Calculated properties

Calculations on the neutral Al vacancy (VAl) in intermetallic YCuAl₂ in #12 (36-atom cell, from the pure elements) with HSE (remark: doubtful: it includes the strain energy of another functional's geometry) yield an energy of formation of 2.1 eV. With r2SCAN+D3(BJ), we obtain for an intermetallic Ti₂V₄W₃(112̄0) slab in #164 (8.7 Å film) (remark: doubtful: it includes the strain energy of another functional's geometry) a surface energy γ of 3.2 J/m^2. With r2SCAN+D3(BJ), we obtain for a nanosheet of sodium hafnium iodide (Na₂HfI₆) in #148 (1 layer) a cleavage energy Ecl of 0.2 J/m^2. With r2SCAN+SOC, we obtain for Si₆C in #119 an electronic density of states near the Fermi level (within about 0.4 eV) of 0.036 states/eV per atom. Calculations on a neutral Cu-on-Al antisite in Cu7Al in Fm-3m (32-atom cell, Cu-rich) with MS-B86bl (remark: doubtful: it includes the strain energy of another functional's geometry) yield an energy of formation of 0.0 eV. With HSE12, we obtain for chalcopyrite BeGeN₂ a calculated electronic band gap of 4.9 eV. In experiments on BeGeN2 (Pmc21), the band gap is 4.9 eV (powder, diffuse reflectance). With EAM (force field), we obtain for intermetallic NiAgCu₄ in #164 an incompressibility of 118 GPa. With GGA-PBEsol, we obtain for a substitutional K impurity at the Sr site (KSr) (8-fold site) in strontium hafnate (SrHfO₃) in #63 (1 in 8) a calculated widest gap in the density of states around EF of 4.125 eV and a calculated ε(lowest unoccupied) − ε(highest occupied) of 0.000 eV. Experimentally, undoped SrHfO3 (cubic perovskite, Pm-3m) has a band gap of 6.1 eV.